1. HfSeHBr (R3m, #160), free-standing 2D crystal, 1 ML: rVV10 cleavage energy 0.40 J/m²
2. Ba2ZrSnO6 (Fm-3m, #225): PBEsol volume 14.3 Å³ per atom
3. TaV4Ga3 (Immm, #71): PET-OMat-S (machine-learned potential) volume 14.6 Å³ per atom
4. CaSn2Sb (P4/mmm, #123): r2SCAN density of states within about 0.4 eV of the Fermi level 0.468 states/eV per atom
5. MgV2O4 (I41/amd, #141): r²SCAN-L density of states within about 0.4 eV of the Fermi level 0.523 states/eV per atom, largest spin moment on one atom 1.695 μB [experiment: ordered moment = 0.7 μB (for V, neutron diffraction)]
6. BeGeAs2 (I-42d, #122): r2SCAN mean electron mass 0.31 electron masses
7. CaLaCuGa (F-43m): HSE06 (remark: doubtful: it includes the strain energy of another functional's geometry) energy of formation -0.36 eV per atom
8. TaPdZn2 (110) surface (P4/mmm, #123), thickness t = 10.1 Å: PBEsol density of states within about 0.2 eV of the Fermi level 0.591 states/eV per atom
9. Ni4Zn (100) surface (I4/m, #87), thickness t = 8.3 Å: MACE-MPA-0 (machine-learned potential) surface energy 2.45 J/m²
10. NaLiZnO2 (P3m1, #156): TASK calculated band gap 3.43 eV
11. LaVNiP2 (100) surface (I-4m2, #119), thickness t = 7.6 Å: r²SCAN+rVV10 (remark: doubtful: it includes the strain energy of another functional's geometry) surface energy 1.45 J/m²
12. TaMoN (P4/nmm, #129), Se_N, 6.25% Se doping: PBEsol density of states within about 0.4 eV of the Fermi level 0.296 states/eV per atom
13. HgCd4S2Se3 (Cm, #8): HSE06 calculated band gap 1.15 eV
14. Ir4Rh (110) surface (I4/m, #87), thickness t = 4.3 Å: HSE06 density of states within about 0.2 eV of the Fermi level 1.126 states/eV per atom
15. In3Au4Sb3Bi2 (Cm, #8), V_Au[0] (next to 3 Bi and 5 Sb), 36 atoms per supercell, pure elements as reference: PBEsol defect formation energy 0.57 eV
16. chalcopyrite CdGeP2, Nb_Ge, 1 of 8 replaced: HSE06 substitution energy 0.17 eV